Computed values

crystal & symmetry & system & expt. & theory & remark & result \\
\hline
trigonal potassium manganese bismuth chloride (KMnBiCl$_{6}$) & P312 & ferromagnetically ordered & - & LAK & - & magnetic moment 0.56 μB per atom \\
δ-NbNi$_{3}$ & - & - & - & PBEsol+DMFT & - & largest lasting moment of a d shell in the paramagnet 0.090 μB; largest instantaneous moment of a d shell 1.748 μB; mass enhancement of the quasiparticles 1.331 \\
monoclinic SbSeCl & Pm & - & - & SG4 & - & calculated band gap 0.63 eV \\
cubic Ta-Cu compound TaCu$_{2}$ & Fd$\bar{3}$m & - & - & WC & - & density of states within about 0.2 eV of the Fermi level 1.764 states/eV per atom \\
rhombohedral graphite (carbon) & - & - & volume 8.74 Å³/atom (diffraction) & GFN1-xTB (tight binding) & - & volume 8.6 Å³ per atom \\
cubic indium monosulfide (InS) & Fm$\bar{3}$m & at 1.5 gigapascals & - & SG4 & - & bulk modulus 76 GPa \\
tetragonal beryllium manganese sulfide (BeMnS$_{2}$) & I$\bar{4}$2d & at 4.5 gigapascals & - & PBEsol+DMFT & - & largest lasting moment of a d shell in the paramagnet 4.733 μB; largest instantaneous moment of a d shell 4.761 μB \\
monoclinic tantalum nickel silicide (TaNi$_{3}$Si$_{2}$) & C2/m & - & - & r2SCAN & - & volume 12.3 Å³ per atom \\
rhombohedral Zr-Ti-V-Pt compound ZrTiV$_{3}$Pt & R3m & - & - & PBEsol & - & formation energy -0.40 eV per atom \\
ZnSnP14 & Pnma & -1.5% uniaxial strain along [010] & - & PBEsol & without LO-TO splitting & highest zone-center phonon 477 cm⁻¹ \\
tetragonal La-Pd-Al compound LaPd$_{2}$Al$_{2}$ & P4/nmm & - & - & r2SCAN & - & volume 19.7 Å³ per atom \\
cubic lead zinc sulfide (Pb$_{3}$ZnS$_{4}$) & P$\bar{4}$3m & - & - & MACE-MPA-0 (machine-learned potential) & - & formation energy -0.43 eV per atom \\
chalcopyrite magnesium silicon phosphide & I$\bar{4}$2d & uniaxially strained by -0.5% along [100] & unstrained MgSiP2 (chalcopyrite, I-42d): band gap 2.34 eV (UV-vis-NIR transmittance) & DD-PBE0 & - & calculated band gap 1.94 eV \\
Co5RhPt2 & P3m1 & - & - & MACE-MPA-0 (machine-learned potential) & - & bulk modulus 219 GPa \\
tetragonal rubidium lithium zinc sulfide (RbLiZnS$_{2}$) & I$\bar{4}$m2 & - & - & PET-MAD-S 1.6 (machine-learned potential) & - & shear modulus (Hill average) 20.54 GPa; Young's modulus (Hill average) 50.64 GPa; elastic constant C11 81.25 GPa; elastic constant C12 4.84 GPa; elastic constant C13 15.27 GPa; elastic constant C33 53.26 GPa \\
tetragonal Mn-Fe-Pt-Co compound MnFe$_{2}$Pt$_{2}$Co$_{5}$ & P4/mmm & - & - & PBEsol & - & volume 11.7 Å³ per atom \\
monoclinic C$_{2}$F$_{3}$N & P2$_{1}$/c & at 1.5 gigapascals & - & rVV10 & doubtful & hole mass (harmonic mean over directions) 4.870 m_e \\
orthorhombic LaSeBr & Pnma & - & - & MACE-MPA-0 (machine-learned potential) & - & bulk modulus 39 GPa \\
monoclinic cesium rubidium rhodium oxide (Cs$_{3}$RbRhO$_{4}$) & Cm & - & - & mBEEF & - & magnetic moment 0.33 μB per atom \\
trigonal In$_{5}$AlP$_{4}$Sb$_{2}$ & P3m1 & - & - & r2SCAN+SOC & - & formation energy -0.30 eV per atom \\
orthorhombic Au-Pt compound Au$_{6}$Pt$_{5}$ & Immm & - & - & r2SCAN & - & volume 17.3 Å³ per atom \\
monoclinic Ti$_{2}$WCo$_{3}$AlGe$_{2}$ & Pm & - & - & HSE06 & - & magnetic moment 0.32 μB per atom \\
cubic W-Re-Al compound WRe$_{4}$Al & F$\bar{4}$3m & - & - & HSE06 & - & volume 15.6 Å³ per atom \\
C5H13Cl3N2Zn & P21 & at 8 GPa & - & DD-PBE0 & - & calculated smallest direct gap 8.653 eV \\